## AgGaHgSe3 in C2221, pH: 7, window: potential
a Pourbaix diagram (r2SCAN, with tabulated energies of ions and oxides) results
Gibbs free energy relative to the stable Pourbaix phases at 0 V and pH 7: 0.00 eV per atom
atomic fraction lost to dissolution or gas evolution at pH 7 and 0 V (excluding O and H): 0.0 %
PBR based on oxygen-containing solid products (pH 7, 0 V): 0.0
lower bound of the Pourbaix stability window at pH 7: -0.02 V
anodic stability limit in aqueous solution at pH 7: 0.20 V